| Compound | Symmetry | Case | Theory | Remark | Calculated band gap [eV] | experiment |
|---|---|---|---|---|---|---|
| Cd$_{5}$S$_{3}$Te$_{2}$ | Imm2, No. 44 | - | HSE06 | - | 1.12 | CdS0.6Te0.4 (alloy): optical gap = 1.54 eV (film, direct allowed transition, Tauc plot) |
| Ti$_{2}$HfC$_{2}$N | I4mm, No. 107 | - | HSE06 | - | 0.00 | - |
| NiCo$_{4}$ | I4/m, No. 87 | - | PBEsol+SOC | - | 0.00 | - |
| Pd$_{3}$Fe$_{8}$Mn | Pmmm, No. 47 | - | PBEsol | - | 0.00 | - |
| ZrHf$_{2}$S$_{4}$Se$_{2}$ | Cm, No. 8 | two-dimensional (2D) nanosheet, 1 layer | HISS+SOC | - | 1.88 | - |
| RuTa$_{2}$ | I4/mmm, No. 139 | (001) facet, 4.8 Å film | PBEsol+DMFT | - | 0.00 | - |
| Ca6PdBi2 | P-62m | (10-10) surface, 14.5 Å film | HSE06 | - | 0.00 | - |
| BaV2CoO8 | P-3 | (10-10) surface, 13.4 Å film | HSE06 | - | 2.47 | - |
| anatase hafnia | - | (110) facet, 7.0 Å film | PBEsol | - | 3.42 | bulk HfO2 (amorphous): band gap = 5.7 eV (electron energy loss spectroscopy) |
| Zn$_{4}$MgSe$_{5}$ | I$\bar{4}$, No. 82 | (100) facet, 9.0 Å film | BEEF-vdW | - | 1.30 | - |
| GaNiV$_{4}$ | Cmmm, No. 65 | - | HISS | - | 0.00 | - |
| silver indium selenide | - | thin film exposing the (11$\bar{2}$0) face, about 9 Å thick (on the ordered crystal's own axes), with S for the outermost Se | HSE06 | - | 1.48 | - |
| Mg$_{2}$SeTe | P3m1, No. 156 | - | DD-r2SCANH | - | 3.35 | - |
| CoRu$_{2}$ | P$\bar{3}$m1, No. 164 | (0001) facet, 6.3 Å film | PBEsol+SOC | - | 0.00 | - |
| bcc tantalum | - | (311) facet, 5.4 Å film | r2SCAN | - | 0.00 | bulk Ta (Im-3m): band gap = 0 eV (a metal, no gap) |
| In$_{3}$Hg$_{2}$ZnBa$_{6}$ | Immm, No. 71 | - | PBEsol | - | 0.00 | - |
| ZnMgSe$_{2}$ | Pna2$_{1}$, No. 33 | (110) facet, 10.7 Å film | GAM | - | 1.97 | - |
| AlAu$_{2}$Ca$_{2}$ | C2/c, No. 15 | (100) facet, 14.8 Å film | PBEsol | - | 0.00 | - |
| nickel metasilicate | C2/c, No. 15 | (001) facet, 9.7 Å film | BEEF-vdW | doubtful: the cells may differ in a second way, such as a distortion that only some of them made, so their differences needn't come from the stated change | 0.46 | - |
| Ag$_{5}$Pt$_{7}$ | P2/m, No. 10 | (100) facet, 5.9 Å film | HSE12s | - | 0.00 | - |
| NbTl$_{2}$CsTe$_{4}$ | I$\bar{4}$2m, No. 121 | (100) facet, 20.5 Å film | r2SCAN | - | 1.41 | - |
| BiSr$_{2}$I | R$\bar{3}$m, No. 166 | - | HSE06 | - | 1.60 | - |
| PtSrAs | P$\bar{6}$m2, No. 187 | (11$\bar{2}$0) facet, 4.3 Å film | PBEsol | - | 0.00 | bulk PtSrAs (P63/mmc): band gap = 0 eV (a metal, no gap) |
| calcium nitride | P$\bar{3}$m1, No. 164 | (11$\bar{2}$0) facet, 7.7 Å film | HSE06 | - | 1.29 | bulk Ca3N2 (α, anti-bixbyite, Ia-3): band gap = 1.55 eV |
| TlHg$_{2}$CsTeSe$_{3}$ | P1, No. 1 | - | CAM-B3LYP | - | 4.49 | - |
| TiY$_{5}$N$_{6}$ | C2/m, No. 12 | - | HISS+SOC | - | 0.00 | - |
| Cs5CuBi2 | R-3m | (11-20) surface, 12.9 Å film | HSE06 | - | 0.56 | - |
| Nb$_{5}$Ta$_{4}$ | I4/mmm, No. 139 | (100) facet, 9.8 Å film | HSE06 | - | 0.00 | - |
| SnNi$_{4}$GeS$_{8}$ | F$\bar{4}$3m, No. 216 | - | r2SCAN+rVV10 | - | 0.00 | - |
| LiInSi2O6 | C2/c | (001) surface, 5.1 Å film | HSE06 | - | 2.93 | - |
| HgCd$_{2}$Te$_{3}$ | Pmn2$_{1}$, No. 31 | - | sX-LDA | - | 0.63 | - |
| U4B3C5 | Pmm2 | - | SCAN | - | 0.00 | - |